Computed values

LDA+U predicts that tetragonal CuRbS in I4/mmm (I4̄m2 before relaxation) has a theoretical minimum direct band gap of 1.899 eV.

PBEsol+D3(BJ) predicts that monoclinic Ag₃C₃N₃TeS₂ in Cm (remark: doubtful: it includes the strain energy of another functional's geometry) has a mixing enthalpy with respect to R3m AgCNS and R3m AgCNTe of 2.967 meV atom⁻¹.

SevenNet-l3i5 (machine-learned potential) gives tetragonal Co₂LiP₂ in I4/mmm (remark: without LO-TO splitting) a highest Γ-point phonon frequency of 488 1/cm.

PET-OMAD-S (machine-learned potential) gives trigonal CuW₂CS₂ in P3m1 (remark: doubtful: the cell is unstable against strain in DFT) an elastic stiffness c44 of 58.53 GPa and a ν_VRH of 0.410.

HSE06 gives tetragonal CoFe₂ in I4/mmm (at a pressure of 12 GPa) a DOS within ~0.2 eV of E_F of 0.245 states/eV per atom, a degree of spin polarisation around E_F of -8.96 % and a largest local magnetic moment (spin contribution) of 3.110 Bohr magnetons.

HSE06 predicts that monoclinic HgZnPt₂Hf₂ in C2/m has a DOS within ~0.2 eV of E_F of 0.247 states/eV per atom, a Voigt–Reuss–Hill shear modulus of 67.51 GPa, an isotropic Young's modulus in the Voigt–Reuss–Hill (VRH) scheme of 178.3 GPa, a ν_VRH of 0.321, a longitudinal wave velocity of the polycrystalline aggregate of 4.050 km s⁻¹ and an aggregate shear-wave velocity V_S of 2.081 km s⁻¹.

optB88-vdW gives monoclinic AlBN₂ in Cm (at a pressure of 3 GPa) a theoretical minimum direct band gap of 3.571 eV.

r²SCAN+D3(BJ) predicts that Bi4S4Br2ICl in Fmm2 has an effective mass of electrons of 0.20 m_e.

HSE12s+SOC gives In3GaAlSb5 in R3m (+3% shear strain between [0001] and [1-100]) an E_strained − E_unstrained of 2.215 meV atom⁻¹ and a σ_shear of 0.724 GPa.

HSE06+D3(BJ) predicts that rhombohedral ZrS₂ in R3̄m has a lowest optical-branch frequency at the BZ center (negative for an imaginary mode) of 169.9 1/cm.

SevenNet-0 (machine-learned potential) predicts that hexagonal ordered Rb₀.₅Li₀.₅O in P6₃/mmc has a Voigt–Reuss–Hill shear modulus of 25.42 GPa, an isotropic Young's modulus in the Voigt–Reuss–Hill (VRH) scheme of 66.53 GPa, an elastic stiffness c11 of 89.94 GPa, an elastic stiffness c12 of 41.96 GPa, an elastic stiffness c13 of 30.81 GPa and an elastic stiffness c33 of 140.2 GPa.

PBEsol predicts that orthorhombic Si₇C in Pmm2 (-2.4% strain along the [100] axis, no transverse cell relaxation) has an E_strained − E_unstrained of 5.575 meV atom⁻¹ and a σ (uniaxial, tension positive) of -4.349 GPa.

mBEEF predicts that Ti2Nb3N5 in P-6m2 (remark: doubtful) has a formation energy per atom of -1.34 eV/atom.

TASK predicts that rhombohedral Mg₃Be₂Se₅ in R3m has an effective mass of electrons of 0.38 m_e.

PBEsol predicts that NiPt3Cu8 in P-3m1 has an elastic stiffness c33 of 324.2 GPa, an elastic stiffness c44 of 58.79 GPa, a ν_VRH of 0.331, a longitudinal wave velocity of the polycrystalline aggregate of 4.881 km s⁻¹, an aggregate shear-wave velocity V_S of 2.454 km s⁻¹ and an elastic Debye temperature θ_D of 354.3 K.

HSE06 predicts that tetragonal Au₄ZrHfMg₂ in P4/mmm (remark: doubtful: it includes the strain energy of another functional's geometry) has a formation energy per atom of -0.59 eV/atom.

SevenNet-l3i5 (machine-learned potential) gives monoclinic AgYCaS₃ in C2/m a B_0 of 62 GPa.

HSE06 predicts that Rb2LiIrBr6 in P-3m1 has an effective mass of electrons of 0.93 m_e.

r²SCAN+SOC gives tetragonal CaHgC₄N₄S₄ in I4̄ an effective mass of electrons of 1.76 m_e.

TM predicts that L10 PtZn in P4/mmm has a DOS within ~0.4 eV of E_F of 0.216 states/eV per atom.

HSE06 gives famatinite Cu₃SbS₄ in I4̄2m (remark: doubtful) a theoretical energy band gap of 0.82 eV. Experiment gives it a band gap of 0.74 eV (famatinite, 298 K).

DD-RSH-CAM gives monoclinic Ga₂HgS₂Se₂ in C2 (at a pressure of 3 GPa) a theoretical minimum direct band gap of 2.615 eV.

r2SCAN gives Hf4Nb4AlIn in Cmmm a DOS within ~0.2 eV of E_F of 0.874 states/eV per atom.

LDA predicts that tetragonal Au₂Ti in I4/mmm has a V/N of 16.1 Å³/atom. Measurements on Au2Ti (I4/mmm) find a volume of 16.74 Å³/atom (diffraction).